DFT results

Fe3PtNi8 (space group #47), (100) biaxial strain, ε = +1.5% by DFT-PBEsol → net magnetic moment μ 1.17 μB per atom
CuFeHf2O6 (space group #146) by LDA+U → net magnetic moment μ 0.50 μB per atom
MnPdF4 (space group #65) by DFT-PBEsol → net magnetic moment μ 0.50 μB per atom
antiperovskite Mn3GaC by DFT-PBE → net magnetic moment μ 0.82 μB per atom; vs experimental value: saturation moment per atom 0.6622 μB (powder, in a saturating field, 4.2 K, high-field magnetisation)
CrVTe4 (space group #74), pressure: 2 GPa by DFT-PBE → net magnetic moment μ 0.63 μB per atom
Cs2CoSiO4 (space group #36), ferromagnetic (001) planes stacked antiferromagnetically by PBE+U → net magnetic moment μ 0.00 μB per atom
MnRhNiSn (space group #216) by DFT-PBEsol → net magnetic moment μ 1.05 μB per atom; vs experimental value: MnRhNiSn (L2_1 Heusler, Fm-3m): saturation moment per atom 1.01 μB
Ag2CoSnO4 (space group C2/m), spins ferromagnetic by DFT (LDA) → net magnetic moment μ 0.39 μB per atom
Mn2FePt (space group #123), constrained to the Mn2FeNi lattice by PBE+rVV10L → net magnetic moment μ 1.79 μB per atom
MgCoSiO4 (space group #62) by PBE+U → net magnetic moment μ 0.00 μB per atom
CoCu2Al2 (space group #160), (0001) biaxial strain, ε = +2% by DFT-PBEsol → net magnetic moment μ 0.21 μB per atom
CoIr (space group #194) by LAK (remark: not the ground state) → net magnetic moment μ 1.35 μB per atom